Sr2BN2Br in R-3m, neutral N vacancy, 24-atom cell; PBE; total spin moment per cell 0.930 μB; maximum atom-resolved spin moment 0.267 μB
SiGe5 (100) in No. 119, 8.0 Å film, hydrogen-capped; GLLB-SC; calculated minimum vertical band gap 1.816 eV
Si3C2Ge (100) in No. 119, 8.1 Å film; PBEsol; workfunction 4.56 eV
Al4SiO8 (001) in No. 12, 7.4 Å film; PBEsol; CBM depth below vacuum 4.20 eV
SnSi2Ge3 (11-20) in No. 156, 6.0 Å film, hydrogen-capped; LDA; IP 4.80 eV
defect chalcopyrite HgGa2Se4 in I-4, Sn substituting for Ga (site 2 of 2), 1 in 10; PBEsol; lattice constant a 5.731 angstrom; c lattice constant 11.00 angstrom; average bond length at the dopant site (4 nearest neighbors) 2.706 angstrom; relative variation of the volume per atom 1.229 %
Sc2GaAlN4 in No. 6; PBE; mean nearest-neighbour (NN) distance of scandium for a coordination number of 4 2.104 angstrom
SnSi3 (11-20) in No. 160, 6.1 Å film, hydrogen-capped; LDA (remark: doubtful: it includes the strain energy of another functional's geometry); surface energy referenced to the bulk and molecular H2 0.093 J/m²
ZrCuSiAs in No. 129, Ta on the Zr site (TaZr), 1 in 8; WC; density of electronic states g(E) within roughly 0.4 eV on either side of the Fermi level 0.228 states/eV per atom
rock-salt AgBr in Fm-3m; GFN1-xTB (tight binding); atomic volume 25.1 Å^3/atom; vs experiment: volume 24.04 Å³/atom (diffraction)
sinoite (Si2N2O); PBE; atomic volume 12.2 Å^3/atom; vs experiment: volume 11.82 Å³/atom (diffraction)
Mo (001), 7.9 Å film; PBE; workfunction 3.94 eV; vs experiment: work function 4.4 eV (single crystal, (001) face)
ScAuGe in P63mc, (11-20) surface, 4.4 Å film; PBE; surface energy per unit area 1.13 J/m²
Cd2ZnTe3 in No. 156, neutral Cd vacancy defect (VCd) (site 2 of 2), 24-atom cell; PBE+D3(BJ); calculated largest gap near EF 0.801 eV; calculated gap between the highest occupied and lowest unoccupied levels 0.000 eV
α-cristobalite SiO2 in P41212; PBEsol; atomic volume 14.8 Å^3/atom; vs experiment: volume 14.35 Å³/atom (diffraction)
gamma-InSe in No. 160, sheet, 1 layer; PBE+D3(BJ); mean nearest-neighbour distance 2.661 angstrom; thickness t measured between outermost atomic centres 5.385 angstrom; lattice constant a 4.027 angstrom
Cd7S5Se2 in No. 160, neutral Cd vacancy defect (VCd) (site 4 of 7), 42-atom cell, from the pure elements; LDA (remark: doubtful: it includes the strain energy of another functional's geometry); E_form 4.28 eV
ScGaN2 in P3m1, (11-20) surface, 5.0 Å film; PET-OMat-S (machine-learned potential); surface energy per unit area 1.42 J/m²
PtCu5 in Cmmm, (010) surface, 5.4 Å film; MEAM (force field); surface energy per unit area 1.28 J/m²
CdZn5O6 in No. 156, Fe on the Zn site (FeZn) (site 2 of 5), 1 in 20; PBEsol; substitutional energy 1.15 eV
NaLiCr2F8 in Immm; PBEsol (remark: doubtful); c lattice constant 7.147 angstrom
CaZn2P2 in P-3m1, (11-20) surface, 4.0 Å film; PET-OMAD-S (machine-learned potential); surface energy per unit area 0.82 J/m²
WN in No. 186, C on the N site (CN), 1 in 18; PBEsol; lattice constant a 2.901 angstrom; c lattice constant 6.387 angstrom; average bond length at the dopant site (4 nearest neighbors) 2.042 angstrom; relative variation of the volume per atom 0.425 %
VSe2, Br on the Se site (Br_Se) in a sheet, 4.17% Br; PBE (remark: doubtful); maximum atom-resolved spin moment 0.814 μB